* orthorhombic NbO₂F [Amm2]: r2SCAN meta-GGA computed least direct gap 2.63 eV; vs measured: NbO2F (alloy, Pm-3m): band gap = 3.1 eV (diffuse reflectance)
* TbFeO3 [Pnma]: HSE06 hybrid DFT (remark: 4f moments left out) sizes of the largest moments within atomic spheres (Fe) 3.98 μB; vs measured: ordered moment = 4.8 μB (orthorhombic perovskite, for Fe, neutron diffraction)
* cubic Zr₃Al [Pm3̄n]: r2SCAN meta-GGA field gradient Vzz (Zr) 13.5 ×10²¹ V/m², field gradient's asymmetry (Zr) 0.00, quadrupole coupling size (Zr) 57.6 MHz, highest NQR line (Zr) 17.3 MHz, field gradient Vzz (Al) 0.00 ×10²¹ V/m²
* AsI3 [P-31m]: r²SCAN+rVV10 computed least direct gap 2.15 eV, computed band gap with spin-orbit coupling 1.74 eV; vs measured: AsI3 (R-3): band gap = 2.31 eV (90 K, indirect, optical absorption)
* orthorhombic Sc₆Ge₅ [Ibam]: r2SCAN meta-GGA plasma frequency 1.65 eV, rms Fermi velocity 2.02 ×10⁵ m/s, resistivity times mean free path 41.3 ×10⁻¹⁶ Ω m², lowest plasma frequency 1.47 eV, highest plasma frequency 1.78 eV, resistivity times mean free path along best axis 38.6 ×10⁻¹⁶ Ω m²
* monoclinic YScO₂S [P2₁/m]: r2SCAN meta-GGA electron density of states mass 1.4 m_e, effective density of conduction states at 300 K 4.3e+19 per cm³, distance to the next conduction band 0.00 eV, hole mass 1.1 m_e, hole density of states mass 2.0 m_e, effective density of valence states at 300 K 6.9e+19 per cm³
* trigonal HoErO₂(CN₂) [P3m1]: r²SCAN shifted to the HSE06 gap refractive index at 589 nm (across c) 1.86, refractive index at 589 nm (along c) 2.22
* NbNiSe2 [P21/c]: r²SCAN+rVV10 formation energy -0.72 eV per atom
* tetragonal Ag₄Au₄Sb [I4/mmm]: r2SCAN meta-GGA bulk modulus 113 GPa
* BaCrTeO6 [C2]: r2SCAN meta-GGA electron effective mass 20.00 electron masses
* rhombohedral K₂ZnSnBr₆ [R3]: r²SCAN with spin–orbit coupling valence spin splitting 11 meV, conduction spin splitting 0.00 meV
* monoclinic C₁₄H₂₄Si₂ [C2/m]: r²SCAN+rVV10 volume 9.5 Å³ per atom; vs measured: volume = 10.27 Å³/atom (173 K, diffraction)